## cation-first Mg2Cd2Se3Te/In2PAs heterojunction with As–Zn pairs at −0.6% substrate strain
DFT-PBEsol results
barrier strain magnitude: 2.88 %

## Si with 1×10¹⁵ cm⁻³ B at +0.5% strain
VASP (PBEsol) results
remark: the next with an even envelope
splitting ΔE to the next level: 25.5 meV

## AlIn3As4 at +2% strain
DFT-PBEsol results
ΔE vs. binaries: 7.7 meV per atom

## TlBi2CuSe4 in R3m, element: Cu, temperature: 600, vacancies: 0
PET-MAD, by classical dynamics results
remark: an upper limit
base-10 logarithm of the tracer self-diffusion coefficient of copper (or an upper bound on it) in the perfect lattice at 600 K, from molecular dynamics with a universal machine-learning potential: -5.67 cm²/s
log10 of the Cu-ion conductivity (or its upper bound) at 600 K in the defect-free crystal from MD with a universal machine-learning potential: -1.54 S/cm

## CuSbI in R-3m
HSE06+D3 results
net magnetization: 0.0 μB per atom

## ordered PtI1.5Cl0.5 in P21
DFT (r2SCAN) results
formation enthalpy: -0.3 eV per atom

## Rb2K2In2O3 in P-1
DD-r2SCANH with spin-orbit coupling results
calculated band gap: 2.1 eV

## SiC in Pnnm
DFT (r2SCAN) results
net magnetization: 0.0 μB per atom

## RaNiSi in Cmce
DFT (r2SCAN) results
net magnetization: 0.0 μB per atom

## Heusler LaAu2In in Fm-3m, (110) surface
DFT-PBE results
surface energy σ: 0.8 J m⁻²

## MoTe2: monolayer MoTe2 with 3 Mo added, structure fd44fc
Our DFT code (PBEsol) results
energy relative to the initial configuration: 0.83 eV

## NaYS2 in R-3m
DFT (r2SCAN) results
atomic volume: 23 Å^3/atom
experimental value: volume 22.49 Å³/atom (302 K, diffraction)

## CuGaSe2 with Li impurities at 10^18.8 cm⁻³, obtained under growth conditions of T = 950 °C, anion share 1 and Cu share 1
VASP (PBEsol) results
log₁₀ of the hole density in cm⁻³: 21.07
log10 of the compensating charge density in cm⁻³: 19.95
supersaturation in energy terms: -0.784 eV

## K4NaAlO4 in Pban
hybrid DFT (HSE06) results
calculated minimum direct band gap: 3.91 eV

## ordered CaHf0.5Ti0.5Sb in P-4m2
DFT (r2SCAN) results
formation enthalpy: -0.8 eV per atom

## Heusler Ni2MnSn
DFT (r2SCAN) results
calculated density: 8.86 g/cm^3
ΔE vs. competing phases: 10 meV per atom
cohesive energy of the solid: 4.19 eV per atom
density of states at the Fermi level: 0.50 per eV per atom